DFT results

Formula; Symmetry; Case; Functional; Result; experiment
HfRe; Pm3̄m; (2 2 1)-oriented surface; r2SCAN meta-GGA; surface energy 2.91 J/m2; -
Tl₁₅Sr₁₆AuBr₃₂Cl₁₆; P1; -; r2SCAN+rVV10; "shear modulus 9 GPa; Young's modulus 24 GPa"; -
In₂SiO₅; C2/c; -; r2SCAN meta-GGA; formation energy -2.29 eV/atom; -
CsPa₃O₈; Cmcm; (0 1 0)-oriented surface; r2SCAN+rVV10; surface energy 0.23 J/m2; -
B2AsP; I-42d; -; r2SCAN+rVV10; "shear modulus 155 GPa; Young's modulus 351 GPa"; -
HfVS₃; C2/m; (0 0 1)-oriented surface, slab: large; learned potential, on a structure that it relaxed and DFT didn't; "adsorption energy of H by a learned potential, on a structure that it relaxed and DFT didn't 0.14 eV; adsorption energy of N by a learned potential, on a structure that it relaxed and DFT didn't 0.04 eV; adsorption energy of H less that of N by a learned potential, on a structure that it relaxed and DFT didn't 0.10 eV"; -
NaCo₈Al₆Bi₂; P4/mmm; -; r2SCAN meta-GGA; volume 14.6 Å³/atom; -
Mg₂Zn; Ibam; (1 1 2)-oriented surface; r2SCAN meta-GGA; work function 3.82 eV; -
GeS₂; P6₃mc; -; vdW-DF-cx; formation energy -0.29 eV/atom; GeS2 (P21/c): formation enthalpy = -125 kJ/mol, or -0.431 eV per atom (at 298 K, by fluorine bomb calorimetry)
BaCa₂O₃; P3̄m1; -; HSE06 hybrid DFT; calculated band gap 3.85 eV; -
BaRhSb; P2₁3; -; r2SCAN meta-GGA; "density 6.87 g/cm³; energy above competing phases 13 meV/atom; cohesive energy 4.25 eV/atom; states at Fermi level 0.25 per eV per atom"; -
Sc₇HfW₁₁SbO₄₈; P1; Vac_O (q = 0), oxygen chemical potential at its upper limit; r2SCAN meta-GGA; formation energy 1.91 eV; -